Relaxed structures from a DFT study of P on Sb's site in Sb2S3 (Pnma)

They can include metastable forms and reference structures, such as a clean host or a free molecule. Learned potentials proposed many of the starting structures, and made any amorphous part.

A periodic cell (PS36Sb23, charge -2), relaxed in r2SCAN+rVV10:
60
Lattice="0 0 -11.2231 0 -11.4668 0 -11.522 0 0" pbc="T T T"
Sb -11.468 -10.275 -11.156
Sb -7.689 -10.258 -11.168
Sb -3.87 -10.294 -11.208
Sb -1.929 -6.946 -10.551
Sb -9.529 -6.927 -10.405
Sb -5.758 -6.903 -10.431
S -1.963 -1.473 -10.215
S -9.626 -1.438 -10.204
S -5.793 -1.428 -10.211
S -1.879 -9.201 -9.559
S -9.569 -9.2 -9.471
S -5.807 -9.157 -9.455
Sb -7.704 -2.505 -8.925
Sb -3.881 -2.544 -8.93
Sb -0.022 -2.521 -8.896
S -3.789 -6.339 -8.75
S -0.035 -6.276 -8.683
S -7.688 -6.052 -8.744
S -7.703 -0.521 -7.375
S -3.872 -0.545 -7.419
S -0.012 -0.5 -7.421
Sb -3.706 -8.409 -7.226
P -0.099 -7.879 -7.21
S -5.781 -3.457 -6.654
S -9.622 -3.447 -6.651
S -1.933 -3.404 -6.717
Sb -7.677 -7.559 -6.561
S -1.791 -7.251 -6.074
S -10.224 -7.097 -5.873
S -5.194 -7.151 -5.772
Sb -1.945 -1.147 -5.715
Sb -9.604 -1.201 -5.58
Sb -5.843 -1.221 -5.566
Sb -7.707 -4.749 -4.991
Sb -3.859 -4.56 -4.922
Sb -0.019 -4.553 -4.912
S -3.817 -10.117 -4.588
S -7.672 -9.845 -4.618
S -11.519 -10.135 -4.519
S -3.849 -2.274 -3.903
S -0.018 -2.262 -3.892
S -7.698 -2.152 -3.808
Sb -1.896 -9.049 -3.286
Sb -5.706 -8.931 -3.302
Sb -9.669 -8.974 -3.229
S -9.62 -5.264 -3.199
S -5.768 -5.249 -3.202
S -1.93 -5.262 -3.145
S -5.763 -10.936 -1.774
S -9.557 -10.966 -1.748
S -1.948 -10.978 -1.719
Sb -9.584 -3.202 -1.718
Sb -5.782 -3.189 -1.73
Sb -1.911 -3.261 -1.602
S -11.5 -8.068 -1.053
S -7.685 -8.013 -1.009
S -3.851 -8.018 -0.991
S -11.486 -4.327 -0.378
S -7.675 -4.268 -0.434
S -3.853 -4.329 -0.391

A periodic cell (PS72Sb47, charge -1, atomic moments summing to 0.5 μB), relaxed in r2SCAN+rVV10:
120
Lattice="0 11.4668 -11.2231 0 -11.4668 -11.2231 -11.522 0 -11.2231" pbc="T T T"
S -11.514 -0.513 -29.828
Sb -9.599 -1.16 -28.083
Sb -11.502 -4.56 -27.297
S -7.672 1.477 -27.04
S -11.505 -2.293 -26.318
S -7.673 -2.291 -26.302
Sb -9.667 2.498 -25.772
S -9.6 6.243 -25.557
S -9.584 -5.218 -25.543
S -9.568 0.498 -24.24
S -5.751 0.498 -24.247
Sb -9.593 -3.212 -24.003
Sb -5.76 -3.201 -24.013
S -11.488 3.414 -23.482
S -7.662 3.431 -23.476
S -11.486 -8.051 -23.439
S -7.67 -4.308 -22.752
S -11.506 7.178 -22.768
S -7.67 7.175 -22.779
S -11.505 -4.317 -22.736
Sb -7.653 1.152 -22.527
Sb -11.46 -10.287 -22.391
Sb -3.757 1.166 -22.444
Sb -9.582 4.547 -21.7
Sb -5.759 4.546 -21.715
Sb -9.529 -6.951 -21.594
S -5.756 -1.452 -21.385
S -9.589 -1.45 -21.376
S -1.918 -1.449 -21.379
S -9.592 10.012 -21.383
S -9.604 -9.225 -20.656
S -9.572 2.288 -20.717
S -5.745 2.3 -20.702
S -1.922 2.256 -20.746
Sb -3.83 -2.555 -20.131
Sb -11.507 -2.545 -20.105
Sb -7.668 -2.547 -20.115
Sb -11.511 8.926 -20.104
Sb -7.662 8.922 -20.117
S -7.665 5.213 -19.954
S -3.827 5.199 -19.97
S -3.758 -6.294 -19.913
S -7.659 -6.231 -19.876
S -11.48 5.214 -19.942
S -11.5 -0.525 -18.581
S -7.666 -0.537 -18.584
S -3.838 -0.538 -18.599
S -7.67 10.951 -18.611
Sb -3.821 3.184 -18.454
Sb -11.439 3.207 -18.414
Sb -7.637 3.195 -18.43
P -0.168 3.637 -18.316
Sb -7.643 -8.125 -18.12
S -9.59 -3.455 -17.813
S -5.745 -3.465 -17.821
S -1.899 -3.445 -17.835
S -9.586 8.033 -17.835
S -5.751 8.042 -17.834
S -5.719 4.289 -17.173
S -1.9 4.334 -17.2
S -5.554 -7.17 -17.11
S -1.811 -7.175 -17.121
S -10.158 -7.102 -17.102
S -9.542 4.297 -17.137
Sb -1.893 -1.176 -16.853
Sb -5.754 10.316 -16.863
Sb -9.598 -1.19 -16.814
Sb -5.745 -1.189 -16.846
Sb -11.492 -4.569 -16.068
Sb -7.663 -4.601 -16.091
Sb -3.816 -4.568 -16.061
Sb -7.667 6.914 -16.064
Sb -3.821 6.914 -16.071
S -3.795 -10.028 -15.773
S -7.651 1.428 -15.768
S -3.842 1.445 -15.79
S -0.025 1.359 -15.772
S -11.472 1.435 -15.748
S -11.517 -2.262 -15.061
S -7.668 -2.336 -15.092
S -3.815 -2.302 -15.075
S -3.828 9.179 -15.082
Sb -5.738 -8.939 -14.508
Sb -1.872 -8.948 -14.467
Sb -9.568 2.515 -14.471
Sb -5.739 2.518 -14.496
Sb -1.893 2.473 -14.495
S -5.745 -5.223 -14.325
S -1.885 -5.225 -14.312
S -1.923 6.235 -14.311
S -5.744 6.253 -14.321
S -1.894 -10.967 -12.972
S -1.928 0.498 -12.965
S -9.552 0.517 -12.94
S -5.758 0.541 -12.949
Sb -9.6 -3.189 -12.816
Sb -5.745 -3.195 -12.804
Sb -1.897 -3.21 -12.785
Sb -1.915 8.259 -12.811
S -3.829 -8.044 -12.243
S -3.826 3.442 -12.193
S -7.683 3.463 -12.121
S -3.823 -4.302 -11.542
S -3.835 7.173 -11.524
Sb -3.894 1.18 -11.187
Sb -0.005 1.161 -11.24
Sb -7.71 1.197 -11.108
Sb -1.905 -6.935 -10.478
Sb -1.906 4.545 -10.473
Sb -5.721 4.553 -10.384
S -5.746 -1.455 -10.165
S -1.899 -1.449 -10.148
S -1.851 2.278 -9.503
S -5.728 2.275 -9.434
Sb -3.817 -2.54 -8.877
S -0.077 -6.273 -8.615
S -3.836 -0.509 -7.377
Sb -3.71 3.15 -7.109
S -1.925 -3.416 -6.62
Sb -1.904 -1.17 -5.603

A periodic cell (PS72Sb47), relaxed in r2SCAN+rVV10:
120
Lattice="0 11.4668 -11.2231 0 -11.4668 -11.2231 -11.522 0 -11.2231" pbc="T T T"
S -11.519 -0.519 -29.842
P -11.521 3.602 -29.671
Sb -9.608 -1.192 -28.096
S -7.743 1.441 -27.04
S -7.686 -2.325 -26.324
Sb -9.65 2.479 -25.738
S -9.605 -5.238 -25.565
S -9.603 6.224 -25.572
S -9.588 0.513 -24.165
S -5.794 0.521 -24.234
Sb -9.61 -3.225 -24.036
Sb -5.767 -3.219 -24.046
S -7.667 3.448 -23.391
S -7.685 -4.315 -22.778
S -7.675 7.15 -22.774
Sb -7.661 1.144 -22.493
Sb -3.789 1.179 -22.446
Sb -9.579 -6.95 -21.747
Sb -5.776 4.551 -21.67
Sb -9.606 4.555 -21.648
S -9.6 -1.461 -21.394
S -5.766 -1.46 -21.413
S -1.923 -1.456 -21.412
S -9.597 10.01 -21.412
S -9.616 -9.217 -20.768
S -1.904 2.251 -20.768
S -9.604 2.289 -20.659
S -5.705 2.307 -20.634
Sb -3.843 -2.551 -20.155
Sb -7.673 8.916 -20.156
Sb -11.52 -2.549 -20.117
Sb -7.681 -2.547 -20.128
Sb -11.52 8.928 -20.123
S -7.752 -6.251 -19.952
S -3.766 5.219 -19.953
S -3.85 -6.261 -19.909
S -11.52 5.219 -19.892
S -7.668 5.205 -19.91
S -11.52 -0.523 -18.607
S -7.67 -0.529 -18.609
S -3.84 -0.536 -18.622
S -7.679 10.931 -18.622
Sb -7.787 -8.304 -18.518
Sb -3.731 3.164 -18.522
Sb -11.519 3.177 -18.399
Sb -7.627 3.166 -18.406
S -1.919 -3.461 -17.862
S -9.603 -3.436 -17.857
S -9.602 8.005 -17.861
S -5.76 -3.459 -17.85
S -5.762 8.007 -17.848
S -9.858 -7.183 -17.247
S -5.856 -7.231 -17.189
S -5.664 4.235 -17.19
S -1.664 4.283 -17.248
S -1.945 -7.214 -17.134
S -9.575 4.255 -17.133
Sb -9.599 -1.181 -16.852
Sb -5.753 -1.192 -16.863
Sb -1.909 -1.192 -16.875
Sb -5.766 10.274 -16.862
Sb -7.677 -4.582 -16.104
Sb -3.838 -4.587 -16.098
Sb -0.002 -4.588 -16.103
Sb -7.687 6.882 -16.097
Sb -3.85 6.885 -16.103
S -3.885 -10.036 -15.795
S -7.636 1.431 -15.794
S -3.78 1.442 -15.818
S 0 1.337 -15.732
S -11.521 -2.288 -15.09
S -7.68 -2.321 -15.109
S -3.834 -2.326 -15.104
S 0.001 -2.322 -15.118
S -3.841 9.147 -15.109
Sb -5.813 -8.943 -14.554
Sb -5.71 2.522 -14.552
Sb -1.94 -8.925 -14.545
Sb -9.581 2.542 -14.543
Sb -1.873 2.479 -14.515
S -5.769 -5.238 -14.352
S -5.754 6.228 -14.35
S -1.919 -5.239 -14.343
S -1.92 6.223 -14.348
S -1.95 -10.967 -13.024
S -9.573 0.499 -13.025
S -5.728 0.519 -13.01
S -1.935 0.514 -12.94
Sb -9.604 -3.231 -12.819
Sb -5.758 -3.219 -12.823
Sb -1.916 -3.225 -12.815
Sb -1.921 8.236 -12.819
S 0.001 -8.074 -12.302
S -3.85 -8.026 -12.233
S -7.671 3.439 -12.232
S -3.853 3.448 -12.168
S 0 3.428 -12.172
S -3.837 -4.314 -11.556
S 0 7.147 -11.55
S -0.001 -4.322 -11.539
S -3.846 7.152 -11.55
Sb -0.002 -10.336 -11.308
Sb -3.865 1.145 -11.269
Sb -7.735 1.177 -11.222
Sb -0.001 1.191 -11.125
Sb -1.94 -6.95 -10.526
Sb -5.738 4.551 -10.446
Sb -1.912 4.556 -10.426
S -5.754 -1.46 -10.191
S -1.921 -1.46 -10.171
S -5.817 2.308 -9.41
S -1.917 2.29 -9.435
Sb -3.837 -2.547 -8.906
S 0.001 -6.278 -8.686
S -3.85 -0.53 -7.385
Sb -3.892 3.165 -7.183
S -1.92 -3.435 -6.633
Sb -1.918 -1.181 -5.629
Sb -0.002 -4.566 -4.864
S 0.001 1.438 -4.552

A periodic cell (PS72Sb47, charge +2), relaxed in r2SCAN+rVV10:
120
Lattice="0 11.4668 -11.2231 0 -11.4668 -11.2231 -11.522 0 -11.2231" pbc="T T T"
S -11.514 -0.47 -29.807
Sb -9.611 -1.147 -28.063
Sb -11.517 -4.54 -27.261
S -7.717 1.479 -26.996
S -11.518 1.296 -26.789
S -11.516 -2.268 -26.294
S -7.676 -2.288 -26.295
Sb -9.639 2.457 -25.615
S -9.634 6.24 -25.593
S -9.603 -5.199 -25.519
S -5.704 0.582 -24.211
S -9.507 0.464 -24.109
Sb -9.602 -3.189 -23.977
Sb -5.756 -3.228 -24.018
S -11.513 -8.032 -23.477
S -11.519 3.374 -23.384
S -7.623 3.448 -23.32
S -7.677 7.126 -22.762
S -11.514 -4.277 -22.709
S -7.681 -4.312 -22.725
S -11.519 7.156 -22.742
Sb -7.645 1.098 -22.524
Sb -11.513 -10.265 -22.426
Sb -3.742 1.16 -22.426
Sb -11.513 1.207 -22.19
Sb -9.442 -6.946 -21.762
Sb -9.631 4.554 -21.624
Sb -5.888 4.624 -21.581
S -5.755 -1.458 -21.38
S -9.579 -1.436 -21.37
S -1.925 -1.44 -21.39
S -9.584 10.031 -21.39
S -9.635 -9.147 -20.672
S -1.877 2.319 -20.675
S -9.623 2.268 -20.646
S -5.705 2.366 -20.5
Sb -11.514 -2.501 -20.093
Sb -7.663 -2.537 -20.113
Sb -3.826 -2.531 -20.102
Sb -7.682 8.941 -20.098
Sb -11.512 8.972 -20.078
S -7.693 -6.216 -19.9
S -11.513 5.22 -19.863
S -7.76 5.198 -19.851
S -3.811 5.252 -19.898
S -3.746 -6.263 -19.848
Sb -7.556 -8.38 -18.705
Sb -3.956 3.088 -18.707
S -11.516 -0.47 -18.576
S -7.668 -0.519 -18.578
S -3.839 -0.506 -18.59
S -7.668 10.967 -18.587
Sb -7.726 3.138 -18.297
Sb -11.514 3.196 -18.343
S -9.619 -3.411 -17.797
S -5.743 -3.441 -17.819
S -1.905 -3.416 -17.831
S -5.768 8.034 -17.818
S -9.607 8.056 -17.829
S -5.747 -7.268 -17.183
S -5.757 4.2 -17.179
S -9.813 -7.362 -17.093
S -1.887 -7.167 -17.056
S -1.712 4.111 -17.09
S -9.618 4.3 -17.053
Sb -9.562 -1.125 -16.852
Sb -5.728 -1.185 -16.803
Sb -1.898 -1.155 -16.84
Sb -5.781 10.287 -16.799
Sb -7.65 -4.564 -16.093
Sb -3.808 -4.558 -16.066
Sb -7.7 6.92 -16.07
Sb -3.863 6.916 -16.095
Sb -11.517 -4.412 -16.025
S -3.835 -10.012 -15.765
S -7.671 1.45 -15.765
S -3.793 1.471 -15.776
S -11.515 1.454 -15.681
S -7.666 -2.313 -15.081
S -3.83 -2.296 -15.076
S -3.844 9.165 -15.079
S -11.515 -2.206 -15.001
Sb -5.8 -8.888 -14.601
Sb -5.71 2.574 -14.609
Sb -1.909 -8.87 -14.486
Sb -9.597 2.594 -14.487
Sb -1.876 2.452 -14.392
S -1.883 6.244 -14.374
S -5.748 -5.24 -14.337
S -1.905 -5.204 -14.293
S -5.761 6.237 -14.338
S -1.946 -10.927 -12.954
S -9.559 0.542 -12.954
S -5.806 0.586 -12.981
S -2.002 0.467 -12.879
Sb -9.606 -3.226 -12.786
Sb -5.758 -3.237 -12.801
Sb -1.906 8.242 -12.788
Sb -1.909 -3.193 -12.749
S -3.832 -7.961 -12.112
S -3.881 3.449 -12.094
S -7.672 3.508 -12.114
S -3.83 -4.312 -11.502
S -3.832 7.127 -11.54
Sb -3.865 1.1 -11.295
Sb -7.761 1.162 -11.203
Sb -2.068 -6.943 -10.536
Sb -5.61 4.629 -10.359
Sb -1.882 4.556 -10.405
S -5.753 -1.456 -10.157
S -1.931 -1.434 -10.143
S -1.882 2.27 -9.423
S -5.804 2.371 -9.277
Sb -3.845 -2.535 -8.884
S -0.002 -5.909 -8.422
S -3.839 -0.516 -7.353
Sb -3.777 3.139 -7.073
P 0 -6.694 -6.612
S -1.889 -3.405 -6.575
Sb -1.948 -1.123 -5.621

A periodic cell (PS72Sb47, charge -2), relaxed in r2SCAN+rVV10:
120
Lattice="0 11.4668 -11.2231 0 -11.4668 -11.2231 -11.522 0 -11.2231" pbc="T T T"
Sb -9.562 -1.169 -28.084
S -7.702 1.46 -27.006
S -7.69 -2.291 -26.336
Sb -9.505 2.685 -25.763
S -9.635 -5.208 -25.553
S -9.614 6.297 -25.515
S -9.694 0.545 -24.312
S -5.794 0.476 -24.267
Sb -9.614 -3.153 -24.084
Sb -5.795 -3.145 -24.026
S -7.72 3.431 -23.584
S -7.703 -4.257 -22.781
S -7.697 7.214 -22.761
Sb -11.45 1.178 -22.503
Sb -7.618 1.2 -22.527
Sb -3.807 1.205 -22.429
Sb -9.787 -6.872 -21.6
Sb -9.494 4.582 -21.61
Sb -5.602 4.575 -21.599
S -9.633 -1.425 -21.407
S -5.809 -1.424 -21.383
S -1.938 -1.446 -21.385
S -9.602 10.033 -21.375
S -9.635 -9.206 -20.772
S -5.788 2.248 -20.778
S -9.601 2.285 -20.762
S -1.949 2.28 -20.823
Sb -7.689 8.922 -20.152
Sb -7.712 -2.533 -20.136
Sb -3.87 -2.537 -20.13
S -11.501 5.224 -19.951
S -7.765 -6.265 -19.901
S -3.909 -6.244 -19.942
S -7.647 5.207 -19.908
S -3.82 5.157 -19.902
S -7.73 -0.523 -18.596
S -3.87 -0.507 -18.607
S -0.006 -0.507 -18.615
S -7.664 10.938 -18.606
Sb -7.748 -8.249 -18.181
Sb -7.674 3.217 -18.215
S -5.782 -3.42 -17.868
S -1.944 -3.421 -17.886
Sb -3.294 2.575 -17.924
S -9.613 8.041 -17.866
S -9.642 -3.46 -17.811
S -5.756 7.997 -17.817
P -0.657 2.573 -17.62
S -1.934 -7.164 -17.199
S -5.715 -7.148 -17.13
S -9.687 4.329 -17.134
S -5.96 4.344 -16.972
S -1.766 4.299 -17.023
S -9.396 -7.068 -16.903
Sb -1.934 -1.159 -16.903
Sb -9.625 -1.178 -16.83
Sb -5.844 -1.189 -16.814
Sb -5.745 10.28 -16.838
Sb -7.791 -4.624 -16.091
Sb -3.911 -4.559 -16.08
Sb -0.004 -4.556 -16.082
Sb -7.655 6.856 -16.099
Sb -3.883 6.89 -16.073
S -3.853 -10.03 -15.812
S -7.726 1.444 -15.774
S -0.159 1.531 -15.793
S -3.817 1.449 -15.693
S -7.712 -2.276 -15.101
S -3.878 -2.291 -15.1
S -0.01 -2.288 -15.102
S -3.853 9.154 -15.099
Sb -1.939 -8.968 -14.493
Sb -5.902 2.631 -14.505
Sb -5.716 -8.926 -14.439
Sb -9.685 2.544 -14.439
S -5.771 -5.218 -14.317
S -1.944 -5.203 -14.348
S -5.787 6.277 -14.31
S -1.949 6.263 -14.281
Sb -1.991 2.672 -14.156
S -1.942 -10.97 -13.013
S -9.626 0.486 -13.019
S -5.748 0.527 -13.039
S -1.939 0.518 -12.979
Sb -1.939 -3.162 -12.866
Sb -5.783 -3.167 -12.85
Sb -9.614 -3.135 -12.776
Sb -1.943 8.305 -12.785
S -3.896 -8.063 -12.323
S -0.001 -8.062 -12.313
S -7.692 3.417 -12.332
S -3.852 3.44 -12.258
S -0.06 3.452 -12.266
S -3.857 -4.239 -11.578
S -0.015 -4.231 -11.588
S -3.88 7.211 -11.531
S -0.008 7.206 -11.537
Sb -0.04 -10.259 -11.191
Sb -7.807 1.204 -11.248
Sb -3.972 1.175 -11.249
Sb -5.91 4.597 -10.367
Sb -1.932 4.56 -10.433
Sb -1.918 -6.773 -10.287
S -5.761 -1.43 -10.18
S -1.936 -1.44 -10.194
S -5.808 2.292 -9.517
S -1.944 2.319 -9.458
Sb -3.849 -2.583 -8.974
Sb -0.02 -2.581 -8.971
Sb -0.019 8.923 -8.877
S -0.045 -6.304 -8.694
S -3.847 -0.562 -7.407
S -0.02 -0.555 -7.407
Sb -3.858 3.188 -7.191
Sb -0.017 3.189 -7.202
S -1.928 -3.471 -6.613
Sb -1.918 -1.17 -5.678
Sb -0.046 -4.548 -4.845
S -0.027 1.437 -4.582
S -0.027 -2.283 -3.857

A periodic cell (PS72Sb47, charge -1, atomic moments summing to 0.5 μB), relaxed in r2SCAN+rVV10:
120
Lattice="0 11.4668 -11.2231 0 -11.4668 -11.2231 -11.522 0 -11.2231" pbc="T T T"
S -11.512 -0.508 -29.829
Sb -9.598 -1.156 -28.084
Sb -11.503 -4.562 -27.303
S -7.682 1.504 -27.045
S -11.505 -2.294 -26.324
S -7.672 -2.29 -26.307
Sb -9.673 2.502 -25.755
S -9.586 -5.22 -25.546
S -9.6 6.247 -25.548
S -5.759 0.492 -24.258
S -9.577 0.488 -24.245
Sb -9.588 -3.209 -24.009
Sb -5.752 -3.202 -24.019
S -11.499 3.401 -23.485
S -7.665 3.418 -23.482
S -11.478 -8.048 -23.437
S -7.675 -4.301 -22.753
S -11.511 7.177 -22.764
S -7.674 7.175 -22.773
S -11.502 -4.312 -22.734
Sb -7.656 1.139 -22.529
Sb -11.457 -10.284 -22.393
Sb -3.759 1.168 -22.447
Sb -9.587 4.537 -21.702
Sb -5.751 4.535 -21.724
Sb -9.52 -6.943 -21.602
S -9.585 -1.453 -21.381
S -5.758 -1.461 -21.389
S -1.917 -1.452 -21.38
S -9.59 10.015 -21.381
S -9.58 2.28 -20.717
S -5.742 2.288 -20.712
S -1.921 2.256 -20.732
S -9.597 -9.209 -20.644
Sb -3.834 -2.555 -20.132
Sb -11.509 -2.545 -20.106
Sb -7.674 -2.549 -20.118
Sb -11.513 8.927 -20.102
Sb -7.666 8.923 -20.113
S -7.659 5.205 -19.963
S -3.831 5.197 -19.966
S -3.754 -6.278 -19.906
S -7.655 -6.223 -19.872
S -11.477 5.211 -19.944
S -11.492 -0.525 -18.583
S -7.665 -0.537 -18.586
S -3.839 -0.535 -18.602
S -7.669 10.958 -18.615
Sb -3.819 3.181 -18.451
Sb -11.448 3.202 -18.411
Sb -7.645 3.19 -18.436
P -0.144 3.644 -18.323
Sb -7.655 -8.161 -18.168
S -9.59 -3.458 -17.808
S -5.748 -3.465 -17.82
S -1.905 -3.442 -17.841
S -9.587 8.039 -17.845
S -5.752 8.043 -17.84
S -5.727 4.277 -17.171
S -1.877 4.328 -17.198
S -5.606 -7.161 -17.122
S -1.82 -7.173 -17.124
S -10.118 -7.099 -17.115
S -9.542 4.29 -17.147
Sb -5.744 -1.184 -16.851
Sb -1.894 -1.172 -16.852
Sb -5.758 10.316 -16.863
Sb -9.598 -1.187 -16.813
Sb -11.48 -4.567 -16.062
Sb -7.655 -4.588 -16.085
Sb -3.817 -4.564 -16.062
Sb -7.664 6.912 -16.069
Sb -3.815 6.91 -16.071
S -3.792 -10.015 -15.772
S -11.453 1.432 -15.752
S -7.644 1.414 -15.769
S -3.84 1.438 -15.791
S -0.035 1.365 -15.759
S -11.516 -2.255 -15.054
S -7.666 -2.328 -15.08
S -3.814 -2.3 -15.072
S -3.826 9.176 -15.084
Sb -1.859 -8.952 -14.469
Sb -5.738 -8.936 -14.497
Sb -9.555 2.51 -14.472
Sb -5.736 2.509 -14.507
Sb -1.901 2.471 -14.489
S -5.741 -5.22 -14.318
S -1.887 -5.224 -14.314
S -5.75 6.248 -14.325
S -1.929 6.233 -14.309
S -1.883 -10.968 -12.972
S -1.953 0.493 -12.954
S -9.543 0.52 -12.933
S -5.763 0.539 -12.941
Sb -9.595 -3.188 -12.808
Sb -5.743 -3.191 -12.801
Sb -1.895 -3.211 -12.785
Sb -1.911 8.256 -12.812
S -3.817 -8.048 -12.255
S -3.836 3.438 -12.181
S -7.676 3.469 -12.118
S -3.823 -4.294 -11.536
S -3.84 7.173 -11.524
Sb -3.897 1.176 -11.177
Sb -0.016 1.156 -11.231
Sb -7.699 1.2 -11.104
Sb -1.892 -6.935 -10.462
Sb -1.915 4.544 -10.468
Sb -5.724 4.565 -10.38
S -5.744 -1.461 -10.166
S -1.895 -1.455 -10.149
S -1.861 2.277 -9.49
S -5.74 2.293 -9.413
Sb -3.824 -2.543 -8.873
S -0.071 -6.258 -8.611
S -3.835 -0.509 -7.381
Sb -3.729 3.166 -7.108
S -1.92 -3.419 -6.625
Sb -1.906 -1.171 -5.606

A periodic cell (PS72Sb47, charge +1, atomic moments summing to 0.6 μB), relaxed in r2SCAN+rVV10:
120
Lattice="0 11.4668 -11.2231 0 -11.4668 -11.2231 -11.522 0 -11.2231" pbc="T T T"
S -11.516 -0.503 -29.823
Sb -9.6 -1.179 -28.082
S -7.728 1.446 -27.024
S -11.516 -2.306 -26.319
S -7.678 -2.314 -26.313
Sb -9.639 2.463 -25.694
S -9.599 -5.23 -25.546
S -9.599 6.218 -25.547
S -5.749 0.535 -24.237
S -9.551 0.488 -24.145
Sb -9.602 -3.214 -24.024
Sb -5.758 -3.223 -24.031
S -11.51 -8.05 -23.511
S -11.516 3.394 -23.401
S -7.647 3.434 -23.381
S -11.515 -4.302 -22.752
S -7.676 -4.314 -22.762
S -7.671 7.148 -22.754
S -11.516 7.152 -22.747
Sb -11.516 -10.3 -22.484
Sb -7.662 1.117 -22.522
Sb -3.78 1.157 -22.461
Sb -11.509 1.196 -22.269
Sb -9.505 -6.943 -21.809
Sb -9.611 4.554 -21.655
Sb -5.827 4.587 -21.642
S -9.587 -1.452 -21.384
S -5.753 -1.455 -21.405
S -1.917 -1.443 -21.4
S -9.59 10.025 -21.401
S -9.624 -9.167 -20.737
S -9.607 2.272 -20.676
S -1.888 2.304 -20.744
S -5.684 2.344 -20.569
Sb -11.515 -2.536 -20.101
Sb -7.673 -2.535 -20.114
Sb -3.836 -2.536 -20.143
Sb -11.513 8.945 -20.108
Sb -7.67 8.929 -20.142
S -3.793 5.234 -19.96
S -3.791 -6.269 -19.887
S -7.724 -6.218 -19.947
S -11.506 5.208 -19.889
S -7.71 5.199 -19.894
Sb -7.645 -8.348 -18.678
Sb -3.851 3.116 -18.664
S -11.515 -0.503 -18.602
S -7.66 -0.518 -18.598
S -3.838 -0.523 -18.606
S -7.669 10.944 -18.605
Sb -7.667 3.148 -18.371
Sb -11.508 3.179 -18.373
P -0.009 3.977 -18.397
S -9.601 -3.429 -17.855
S -5.755 -3.459 -17.832
S -1.909 -3.447 -17.845
S -9.6 8.021 -17.844
S -5.758 8.011 -17.833
S -5.794 -7.267 -17.205
S -9.877 -7.224 -17.235
S -5.707 4.207 -17.204
S -1.681 4.243 -17.239
S -1.903 -7.195 -17.103
S -9.586 4.272 -17.103
Sb -9.588 -1.177 -16.86
Sb -1.905 -1.18 -16.86
Sb -5.744 -1.19 -16.843
Sb -5.763 10.277 -16.842
Sb -7.671 -4.576 -16.1
Sb -3.829 -4.578 -16.084
Sb 0.001 -4.571 -16.082
Sb -7.688 6.893 -16.083
Sb -3.85 6.896 -16.092
Sb -11.516 -4.552 -16.029
S -3.852 -10.036 -15.788
S -7.647 1.432 -15.791
S -3.787 1.442 -15.803
S -0.001 1.318 -15.664
S -11.509 1.432 -15.743
S -11.518 -2.278 -15.066
S -7.678 -2.323 -15.102
S -3.833 -2.319 -15.09
S -3.83 9.152 -15.099
Sb -5.805 -8.928 -14.587
Sb -5.704 2.54 -14.588
Sb -1.925 -8.911 -14.533
Sb -1.878 2.461 -14.473
Sb -9.58 2.559 -14.539
S -5.769 -5.239 -14.349
S -1.912 -5.231 -14.323
S -5.746 6.229 -14.344
S -1.917 6.223 -14.323
S -1.937 -10.953 -12.996
S -9.561 0.521 -12.993
S -5.762 0.542 -13.008
S -1.969 0.489 -12.919
Sb -9.601 -3.233 -12.802
Sb -5.757 -3.226 -12.811
Sb -1.913 -3.216 -12.798
Sb -1.913 8.235 -12.797
S -3.843 -8.012 -12.199
S -7.66 3.464 -12.192
S -3.868 3.442 -12.134
S -3.837 -4.317 -11.542
S -3.843 7.148 -11.527
Sb -3.844 1.116 -11.296
Sb -7.734 1.165 -11.232
Sb -1.99 -6.936 -10.59
Sb -5.68 4.595 -10.406
Sb -1.889 4.553 -10.428
S -5.758 -1.454 -10.183
S -1.926 -1.454 -10.16
S -1.895 2.275 -9.444
S -5.829 2.354 -9.317
Sb -3.838 -2.538 -8.888
S -0.004 -6.112 -8.703
S -3.85 -0.517 -7.376
Sb -3.824 3.146 -7.139
S -1.913 -3.426 -6.632
Sb -1.926 -1.175 -5.635
